At the r²SCAN level, InAl2AsP2 (Cm) shows a volume of 22.8 Å³ per atom.
According to GGA-PBEsol, ZrPbO₃ (P4mm, tetragonal) (+0.75% (001) biaxial strain) has a volume of 14.5 Å³ per atom. As measured, unstrained ZrPbO3 (Pbam) has a volume of 14.25 Å³/atom (300 K, diffraction).
According to LDA, Nb₂Ti₃ZrN₆ (P4/mmm, tetragonal) (+1.5% strain applied along the [100] axis) has a density of states within about 0.4 eV of the Fermi level of 0.447 states/eV per atom.
According to BLYP, Cu6SnSb (Pmm2) (remark: doubtful: it relaxed to a cell whose proportions differ from the given one's by over 8%) has a lowest optical phonon at the zone centre (negative if imaginary) of 48.54 cm⁻¹.
At the GGA-PBE level, C54 TiGe2 (Fddd) shows a lattice constant a of 5.071 Å, a lattice constant b of 8.660 Å, a lattice constant c of 8.832 Å, a density of 6.614 g/cm³, a mean distance to the nearest neighbour of 2.642 Å and a shortest distance from Ti to another atom of 2.642 Å. As measured, TiGe2 (Fddd) has a = 8.618, b = 5.037, c = 8.796 Å (powder XRD, on the paper's own axes) and a density of 6.69 g/cm³ (TiSi2 type, X-ray).
At the r²SCAN level, half-Heusler FeTaSb (F4̄3m, cubic) shows a mean electron effective mass of 0.35 electron masses.
At the rev-vdW-DF2 level, an ultrathin sheet of TlI (both in-plane lattice constants changed by +1.5%) (remark: without LO-TO splitting) shows a highest zone-center phonon frequency of 88 cm⁻¹.
At the GGA-PBEsol level, AlScGeO (R3̄m, rhombohedral) shows a volume of 16.0 Å³ per atom.
At the r²SCAN level, HgZn4Se4Te (Imm2) shows a mean electron effective mass of 0.09 electron masses.
According to GGA-PBEsol, Mg₂LiNaF₆ (Amm2, orthorhombic) has a volume of 10.5 Å³ per atom.
At the GGA-PBE level, ordered NiGe₀.₅Si₀.₅ (P2₁/m, monoclinic) (at 6 gigapascals) shows a volume of 12.5 Å³ per atom.
At the HSE level, GeSi₁₁ (Pmm2, orthorhombic) (+1% strain applied along the [010] axis) shows a calculated smallest direct gap of 1.155 eV.
At the GGA-PBEsol level, CsSbP₂O₈ (P3̄, trigonal) (+1.6% strain applied along the [0001] axis) shows a hole mass (harmonic mean over directions) of 2.405 m_e, an energy relative to the unstrained cell of 0.208 meV/atom and a uniaxial stress, positive in tension of 0.510 GPa.
At the PBE+D4 level, Si₂N₂O (Cmc2₁, orthorhombic) shows a volume of 11.8 Å³ per atom. In the lab, it shows a volume of 11.76 Å³/atom (diffraction).
According to GGA-PBE, GeHf₂O₆ (C2, monoclinic) has a formation energy of -2.75 eV per atom.
According to GGA-PBEsol, cubic CaRuO3 (Pm-3m) (on the lattice of SrRuO3) has a density of states within about 0.2 eV of the Fermi level of 0.481 states/eV per atom, a spin polarisation near the Fermi level of 2.72 % and a largest spin moment on one atom of 1.273 μB.
According to PBEsol+D3(BJ), Mg₆SeTe₅ (Cmmm, orthorhombic) (+2.4% (001) biaxial strain) has a volume of 24.6 Å³ per atom.
According to HSE06@PBE, Zn8S3Se3Te2 (P3m1) has a calculated band gap of 1.28 eV.
According to r²SCAN, an ultrathin sheet of C (both in-plane lattice constants changed by +1%) has an energy relative to the unstrained cell of 6.648 meV/atom and a mean in-plane stress, positive in tension of 4.093 N/m.
At the GGA-PBE level, VTaSe₅ (I4mm, tetragonal) (at 4.5 gigapascals) shows a calculated band gap of 0.00 eV.
At the PBE0 level, TiZrPb₂O₆ (Pmm2, orthorhombic) ((010) biaxial strain, ε∥ = +2.25%, ε⊥ = 0) shows a calculated band gap of 4.07 eV.
According to r²SCAN, YbNaS₂ (R3̄m, rhombohedral) (+2% strain applied along the [0001] axis) has a mean transverse strain of -0.326 %.
At the GFN1-xTB (tight binding) level, GeSi₂ (C2/m, monoclinic) (-3% (001) biaxial strain) shows an energy relative to the unstrained cell of 18.91 meV/atom and a mean in-plane stress, positive in tension of -4.499 GPa.
At the r²SCAN level, Al₄Ti₈CN₃ (P3̄m1, trigonal) shows a volume of 13.3 Å³ per atom.
According to GGA-PBEsol, Zr₂PbBaO₆ (Pmm2, orthorhombic) (+1% strain applied along the [001] axis) has a lattice constant a of 4.142 Å, a lattice constant b of 5.863 Å, a lattice constant c of 5.990 Å, a density of 7.111 g/cm³, a mean distance to the nearest neighbour of 2.162 Å and a shortest distance from Zr to its first shell of neighbours of 2.003 Å.
According to GGA-PBEsol, VGe₂Sb (R3m, rhombohedral) has a density of states within about 0.2 eV of the Fermi level of 0.794 states/eV per atom and a mean Fermi velocity of 2.459 10⁵ m/s.
According to GFN1-xTB (tight binding), alpha-Si₃N₄ (+2.4% strain applied along the [112̄0] axis) has a mean electron effective mass of 0.82 electron masses. When Si3N4 (amorphous) is measured, the electron mass is 0.5 m_e (film, approximate value).
At the r²SCAN level, TiFe₂BaO₆ (R3, rhombohedral) shows a hole mass (harmonic mean over directions) of 1.780 m_e and a largest spin moment on one atom of 3.950 μB.
According to r²SCAN, MgKAs (P4/nmm, tetragonal) has a density of 2.865 g/cm³, a mean distance to the nearest neighbour of 2.962 Å, a lattice constant a of 4.547 Å, a lattice constant c of 7.755 Å and a mean distance from the As site to its 4 nearest neighbours of 2.709 Å. In experiments on MgKAs (P4/nmm), a = 4.546, c = 7.716 Å.
At the LDA level, W4S5Se3 (Pm) (+3% biaxial strain in the (001) plane, other dimensions held) shows a mean electron effective mass of 0.42 electron masses.
According to SevenNet-0 (machine-learned potential), AlTi₂N (P6₃/mmc, hexagonal) (-1.6% (0001) biaxial strain) has a volume of 13.1 Å³ per atom.
According to PET-OMat-S (machine-learned potential), Os₆GeAs (R3̄m, rhombohedral) has a volume of 15.0 Å³ per atom.